Ba2SeO5 in I4mm, holes / r²SCAN + spin-orbit coupling (remark: The holes are so heavy that they may hop rather than move in bands, which the calculation assumes) / S at carrier concentration 1e+18 cm⁻³ and T = 600 K 799 μV/K / S at carrier concentration 1e+19 cm⁻³ and T = 600 K 601 μV/K / S at carrier concentration 1e+20 cm⁻³ and T = 600 K 403 μV/K / S at carrier concentration 1e+21 cm⁻³ and T = 600 K 207 μV/K
wurtzite manganese(II) oxide in P6<sub>3</sub>mc, #186 / r²SCAN+U (remark: without LO-TO splitting) / highest optical phonon frequency at Γ 493 cm-1 [measured: MnO (rhombohedrally distorted rock salt, type-II antiferromagnetic, Fm-3m): highest zone-centre phonon = 293.6 cm⁻¹ (single crystal, 4.3 K, inelastic neutron scattering)]
trigonal BiCoRuO<sub>6</sub> in P312, #149, temp. 600 K / r²SCAN+U / upper cut-off frequency enclosing 50% of the integrated spectral thermal conductivity κ(ω) for 100 nm grains 80 cm-1 / upper cut-off frequency enclosing 90% of the integrated spectral thermal conductivity κ(ω) for 100 nm grains 317 cm-1
triclinic LaCuW<sub>2</sub>O<sub>8</sub> in P-1, #2, hole carriers / r²SCAN + spin-orbit coupling (remark: The undoped crystal's own electrons and holes change the coefficient by 10 μV/K or more up to 10¹⁸ per cm³ at 900 K, and the second set's often at heavier doping and lower temperature too. Those values hang on the gap, and on giving electrons and holes the same relaxation time. r2SCAN usually makes a gap too narrow. HSE06 gives these bands a gap of 2.64 eV) / S at carrier concentration 1e+18 cm⁻³ and T = 900 K 710 μV/K / S at carrier concentration 1e+19 cm⁻³ and T = 900 K 584 μV/K / S at carrier concentration 1e+20 cm⁻³ and T = 900 K 386 μV/K / S at carrier concentration 1e+21 cm⁻³ and T = 900 K 186 μV/K
rhombohedral Ba<sub>6</sub>Ru<sub>2</sub>ON<sub>6</sub> in R-3, #148 / r2SCAN / mean Ba on-site force constant 74 N/m / mean Ru on-site force constant 294 N/m / mean O on-site force constant 67 N/m / mean N on-site force constant 131 N/m
monoclinic CdZn<sub>2</sub>Se<sub>3</sub> in Cc, #9 / r²SCAN+rVV10 and r²SCAN / elastic modulus c<sub>46</sub> -9.0 GPa
SnW2O8 in P2/c, at 600 K / r2SCAN / lattice thermal conductivity κ<sub>L</sub> in the a direction 4.8 W/m-K / lattice thermal conductivity along the b axis 3.8 W/m-K / lattice thermal conductivity κ<sub>l</sub> in the c direction 5.0 W/m-K
tetragonal HoBi<sub>2</sub>O<sub>4</sub>Br in P4/mmm, #123 / r2SCAN / maximum polar LO phonon wavenumber 542 cm-1